crystal, space group, case, method, remark, result, measured
Ta2W2Mo3, C2/m, -2.4% biaxial strain in the (001) plane, BLYP, -, density of electronic states g(E) within roughly 0.2 eV on either side of the Fermi level 0.494 states/eV per atom, -
CdCl2-type nickelous chloride, R-3m, -4.5% biaxial strain in the (0001) plane, LDA, -, calculated bandgap energy 0.25 eV, "unstrained NiCl2 (R-3m): band gap 4.7 eV (single crystal, 100 K, photoconductivity)"
SnSi11, C222, -0.8% biaxial strain in the (001) plane, SevenNet-0 (machine-learned potential), -, E_strained − E_unstrained 0.794 meV/atom; mean in-plane normal stress in the tension-positive convention -0.983 GPa, -
ordered Hf0.75Zr0.25Se2, Pmm2, -, PBEsol, -, V/N 23.0 Å3/atom, -
BaCaTa2O6, P4/mmm, at 3 GPa, optB88-vdW, -, density of electronic states g(E) within roughly 0.2 eV on either side of the Fermi level 0.244 states/eV per atom, -
ordered In0.5Ga0.5P0.5Sb0.5, P3m1, -1.6% biaxial strain in the (0001) plane, WC, -, density of electronic states g(E) within roughly 0.2 eV on either side of the Fermi level 0.204 states/eV per atom; mean Fermi velocity ⟨v_F⟩ 3.621 10⁵ m/s, -
ordered Si0.5Ge0.5, P63/mmc, -, PBEsol, -, density of electronic states g(E) within roughly 0.2 eV on either side of the Fermi level 0.368 states/eV per atom; mean Fermi velocity ⟨v_F⟩ 11.28 10⁵ m/s, -
titanium(IV) oxide-II, Pbcn, -0.5% uniaxial strain along [001], GFN1-xTB (tight binding), without LO-TO splitting, highest Γ-point phonon frequency 707 cm⁻¹, "unstrained TiO2 (rutile, P42/mnm): highest zone-centre phonon 826 cm⁻¹ (B2g, highest Raman-active mode)"